Computed values

When alpha-iron is calculated with MS2, the magnetic moment per atom is 2.1 μB per atom. As measured, it has a saturation moment per atom of 2.2 μB (bulk).

We ran DFT-PBE on Al2MnNi (P4/mmm) and found that its magnetic moment per atom is 0.5 μB per atom. In experiments on Ni0.5Mn0.5Al (alloy, Pm-3m), the saturation moment per atom is 0.385 μB (4 K, vibrating sample magnetometry).

We ran DFT (LDA) on V6NiSi (Pm-3) (m/n superlattice, m = 1, n = 1) and found that its magnetic moment per atom is 0.0 μB per atom.

We ran DFT-PBE on Ni6FePt (R-3m) (2 + 2 superlattice) and found that its magnetic moment per atom is 0.9 μB per atom.

We ran DFT-r2SCAN on MnFeCoNi2 (Pc) (m/n superlattice, m = 2, n = 2) and found that its magnetic moment per atom is 1.9 μB per atom.

When Mn2Cd2AsPI2 (P3m1) (2 + 2 superlattice) is calculated with DFT-PBE (remark: doubtful: differences from other cells or methods may come from unequal k-meshes, smearings or other settings), the magnetic moment per atom is 1.0 μB per atom.

We ran DFT-r2SCAN on RhNiCu (P3m1) and found that its magnetic moment per atom is 0.5 μB per atom.

We ran vdW-DF-C09 on LaCoNiGe2 (P4/nmm) (1 + 1 superlattice) (remark: doubtful) and found that its magnetic moment per atom is 0.1 μB per atom.

When Mn2NiCuBiSb (Pmm2) (m/n superlattice, m = 1, n = 1) is calculated with DFT-PBE, the magnetic moment per atom is 1.4 μB per atom.

We ran DFT (LDA) on half-Heusler DyPtBi and found that its magnetic moment per atom is 1.6 μB per atom.

We ran DFT-PBEsol on FeCoPt2Pd2Ni2 (Pmmm) (1 + 1 superlattice) and found that its magnetic moment per atom is 1.0 μB per atom.

We ran DFT-PBE on HfCoNi (Imma) (m/n superlattice, m = 1, n = 1) (remark: doubtful) and found that its magnetic moment per atom is 0.1 μB per atom.

We ran DFT-PBEsol on Co2PdPtNi2 (P3m1) (1 + 1 superlattice) and found that its magnetic moment per atom is 0.9 μB per atom.